DFT results

| compound | space group | expt. | theory | remark | result |
|---|---|---|---|---|---|
| Ca₂Cr₂O₇ | P1̄, triclinic | - | hybrid DFT (HSE06) | - | calculated band gap 1.80 eV |
| Ca₂Au₃In₅ | Cmc2₁, orthorhombic | - | DFT (r2SCAN) | - | states at Fermi level with spin-orbit coupling 0.39 per eV per atom |
| UPd2Ga | Pnma | band gap = 0 eV (YPd2Si type, a metal, no gap) | DFT (r2SCAN) | - | calculated band gap with spin-orbit coupling 0.00 eV |
| SrCa₂IrO₅ | Immm, orthorhombic | - | DFT (r2SCAN) | - | bulk modulus 139 GPa |
| Y2Cu7Ga3 | P2/m | - | DFT (r2SCAN) | - | wavelength (dip in reflectance) 500 nm; reflectance (dip in reflectance) 40 % |
| Na₂Sm₂PaS₆ | C2/m, monoclinic | - | hybrid DFT (HSE06) | 4f levels left out | calculated least direct gap 1.77 eV |
| Tl₈NpSe₆ | R3̄, rhombohedral | - | r2SCAN+rVV10 | - | sizes of spin moments (with spin-orbit coupling, Np) 2.94 μB |
| Sc₆GaSe₃S₂ | C2/m, monoclinic | - | DFT (r2SCAN) | - | reflectance (450 nm) 29 %; reflectance (550 nm) 39 %; reflectance (633 nm) 44 %; reflectance (650 nm) 45 % |
| TaNb | Fd3̄m, cubic | - | DFT (r2SCAN) | - | plasma frequency 8.69 eV; rms Fermi velocity 6.32 ×10⁵ m/s; resistivity times mean free path 4.30 ×10⁻¹⁶ Ω m² |
| La₂NiGaSi₂ | Imm2, orthorhombic | - | DFT (r2SCAN) | - | shear modulus 50.2 GPa; Young's modulus 127 GPa; Poisson ratio 0.26; density 5.94 g/cm³; hydrostatic bulk modulus 89.1 GPa; universal anisotropy index 0.21 |
| BaCo₂(AsO₄)₂ | P1̄, triclinic | BaCo2(AsO4)2 (R-3): volume = 13.08 Å³/atom (293 K, diffraction) | r2SCAN+U | - | volume 13.7 Å³ per atom |
| Na₂SrPaF₈ | I4̄m2, tetragonal | - | r2SCAN shifted to the HSE06 gap | - | refractive index at long wavelengths 1.46; electronic permittivity 2.12; refractive index at 589 nm 1.46; birefringence at long wavelengths 0.013; birefringence at 589 nm 0.015; Abbe number 90 |
| L12 Zr₃In | - | - | DFT (r2SCAN) | - | unscreened plasma energy of free electrons 3.75 eV; lowest plasmon 15.82 eV; plasmonic quality −ε1/ε2 at 633 nm 0.07; sunlight absorbed by an opaque piece 38 %; daylight through a 10 nm film 21 %; mean interband ε2 from 800 to 2500 nm 50 |
| Ca4AsCl5 | C2/m | - | r2SCAN+rVV10 | - | nearest neighbours (Ca–Cl) 2.73 Å; nearest neighbours (Ca–As) 2.85 Å |
| Ca₂LaAg₃ | Cmmm, orthorhombic | - | DFT (r2SCAN) | - | resistivity times mean free path along worst axis 19.2 ×10⁻¹⁶ Ω m² |
| PuGeF₇ | P2₁, monoclinic | - | r2SCAN shifted to the HSE06 gap | - | refractive index at long wavelengths 1.48; electronic permittivity 2.20; refractive index at 589 nm 1.49; birefringence at long wavelengths 0.018; birefringence at 589 nm 0.021; Abbe number 62 |
| V₇Pt | I4/mmm, tetragonal | - | DFT (r2SCAN) | - | volume 13.3 Å³ per atom |
| FeIrTe₄ | P2₁/c, monoclinic | - | DFT (r2SCAN) | - | volume 23.2 Å³ per atom |
| Li4HfRuO6 | C2 | - | DFT (r2SCAN) | - | nearest neighbours (Ru–O) 1.99 Å; nearest neighbours (Li–O) 2.04 Å; nearest neighbours (Hf–O) 2.07 Å |
| SrNiRhP₂ | I4̄m2, tetragonal | - | DFT (r2SCAN) | - | bulk modulus 82 GPa |
| HfZrTi | P6₃/mmc, hexagonal | - | DFT (r2SCAN) | - | sizes of spin moments (with spin-orbit coupling, Ti) 0.42 μB |
| Nb₆VMo | I4/mmm, tetragonal | - | DFT (r2SCAN) | - | absorption of a small sphere in water (400 to 700 nm) 12 μm²/μm³; absorption of a small sphere in water (700 to 1350 nm) 4.1 μm²/μm³ |
| Na₂Li₈U₁₁W₂O₄₄ | P1̄, triclinic | - | r2SCAN with spin–orbit coupling | - | valence spin splitting 0.00 meV; valence spin splitting coefficient α 0.00 eV Å; conduction spin splitting 0.00 meV; conduction spin splitting coefficient α 0.00 eV Å |
| Pb₃Bi₂Te₂Se₄ | R3̄m, rhombohedral | - | r2SCAN+rVV10 | - | hole mass (in the ab plane) 0.17 m_e; hole mass (along c) 0.32 m_e |